{"compound": "SnZrSe3", "space_group": "Pnma, #62", "method": "G0W0 with spin-orbit coupling", "theoretical energy band gap [eV]": 1.6, "measured": "band gap 1.0 eV (orthorhombic needle-like phase, single crystal, 300 K, spectroscopic ellipsometry)"}